Computed values

Task: estimate the DFT-HSE06 result for CF-type calcium monoaluminate.
Answer: V/N 9.4 Å3/atom
Experimentally, CaAl2O4 (P21/c) has a volume of 12.73 Å³/atom (diffraction).

Task: estimate the r2SCAN+rVV10 result for SnAs$_2$S$_6$ in R3, No. 146.
Answer: shear modulus 15 GPa and elastic modulus 37 GPa

Task: estimate the Meep, on r2SCAN result for YZnSi in P6$_3$/mmc, No. 194.
Answer: extinction ratio of the wire grid at 248 nm 30.1 dB and wire-grid polarizer transmittance at 248 nm 47 %

Task: estimate the r2SCAN+U+rVV10 result for HoCrTeO$_6$ in P$\bar{3}$1c, No. 163.
Answer: shear modulus 85 GPa and elastic modulus 218 GPa

Q: What does DFT-r2SCAN give for TmMn$_6$Si$_6$ (20$\bar{2}$1) in P6/mmm, No. 191?
A: The surface formation energy is 1.92 J/m^2.

Q: What does r2SCAN with independent particles and HSE06's gap, where absorption reaches 1 per μm give for Mg2ZnTe3 in Cc (gap: own, wavelength: 589, thickness: 500)?
A: The photon energy at α = 1 × 10⁴ cm⁻¹ is 2.89 eV.

Q: What does r2SCAN+U give for SrBiFeTiO$_6$ in R3, No. 146?
A: The enthalpy of formation is -2.48 eV per atom.

Q: What does DFT-r2SCAN give for the (001) surface of ZnSnAsP in I212121?
A: The ionisation energy is 5.36 eV.

Q: What does r2SCAN+rVV10 give for Ga$_5$SnSb$_3$Te in P1, No. 1?
A: The magnetic moment is 0.00 μB per atom.

Q: What does DFT-HSE06 give for orthorhombic divanadium pentoxide in Pmmn, No. 59?
A: The computed direct gap E$_g$^dir is 3.74 eV.
As measured, it has a smallest direct gap of 2.3 eV (powder, diffuse reflectance).

Task: estimate the r2SCANh result for ordered Mg$_{0.75}$Zn$_{0.25}$Se in Pmn2$_1$, No. 31.
Answer: high-frequency relative permittivity 4.53, lowest optical phonon frequency ω$_{opt}$(Γ) 55 1/cm and maximum phonon frequency ω$_{max}$ at Γ (with NAC) 338 1/cm

Q: What does r2SCAN+rVV10 give for yttrium hafnate pyrochlore (110)?
A: The surface formation energy is 1.47 J/m^2.